Within r2SCAN+SOC, trigonal TiMoN2 in #164 is found to have a mean Fermi velocity of 3.810 10⁵ m/s.

Within PBE, hexagonal NiCu in #187 is found to have a mean Fermi velocity of 3.610 10⁵ m/s.

hcp Ir in P63/mmc was studied in vdW-DF-C09 (remark: doubtful), where its mean Fermi velocity equals 5.340 10⁵ m/s.

In experiments on Co2FeSi (Fm-3m), the ordered moment is 2.6 μB (L2_1 full Heusler, for Fe, 300 K, XMCD at L2). Within PBE, Heusler Co2FeSi is found to have a mean Fermi velocity of 2.783 10⁵ m/s and a largest spin moment on one atom of 2.712 μB.